At the MACE-MPA-0 (machine-learned potential) level, Nb3Co2Ni2Si5 [Pmm2, No. 25] shows a lowest optical phonon at the zone centre (negative if imaginary) of 62.86 cm⁻¹.
At the PBE+D3(BJ) level, KRbSn2O3 [R-3m, No. 166] (-0.8% isotropic strain within the (0001) plane) shows a volume of 23 Å³/atom.
According to PBE+D3(BJ), CaH2O2 [P-3m1, No. 164] (+0.75% isotropic strain within the (0001) plane) has a volume of 11 Å³/atom. In experiments on unstrained CaH2O2 (P-3m1), the volume is 11.04 Å³/atom (diffraction).
According to GGA-PBEsol, In2NP [P3m1] has a density of 5.662 g/cm³, a mean distance to the nearest neighbour of 2.266 Å, a lattice constant a of 3.819 Å, a lattice constant c of 6.378 Å and a mean distance from the In site to its first shell of neighbours of 2.250 Å.
According to GGA-PBEsol, MgHfSi [P63/mmc, No. 194] has a density of 7.372 g/cm³, a mean distance to the nearest neighbour of 2.703 Å, a lattice constant a of 4.440 Å, a lattice constant c of 6.093 Å and a mean distance from the Mg site to its 3 nearest neighbours of 2.563 Å.
At the PBE+D4 level, In2TeSe [Cm, No. 8] (uniaxially strained by -0.8% along [100]) (remark: doubtful: the gap is so narrow that the bands may be inverted) shows a mean electron effective mass of 0.06 m_e.
At the SevenNet-0 (machine-learned potential) level, MgSnO2 [Pm, No. 6] shows a volume of 16 Å³/atom.
According to PBEsol+U, Pb2SnTiO6 [R3m, No. 160] has a hole mass (harmonic mean over directions) of 0.708 m_e.
At the GW (G₀W₀@PBE) level, rock-salt CdS shows a calculated band gap of 1.2 eV. As measured, CdS (hexagonal (greenockite)) has a band gap of 2.42 eV (direct).
At the GFN1-xTB (tight binding) level, WMoSSe3 [Cm] shows a calculated band gap of 1.5 eV.
At the GGA-PBEsol level, Cd2ZrHfO6 [P4/mmm] shows a volume of 14 Å³/atom.
At the PBE+U level, AgV2F7 [C2/c, No. 15] shows a volume of 14 Å³/atom.
At the GGA-PBE level, B2 NbRu [Pm-3m] shows a density of states within about 0.2 eV of the Fermi level of 1.594 states/eV per atom and a mean Fermi velocity of 3.079 10⁵ m/s.
According to DFT-LDA, Ru2CoNiAl4 [R-3m, No. 166] has a density of states within about 0.2 eV of the Fermi level of 0.202 states/eV per atom.
At the PW91 level, CuSbF4 [Cmmm] (at 8 GPa) shows a volume of 14 Å³/atom.
At the DFT-LDA level, IrPtNi2Si4 [Pm] (+1% uniaxial strain along [001]) shows a density of states within about 0.2 eV of the Fermi level of 0.281 states/eV per atom.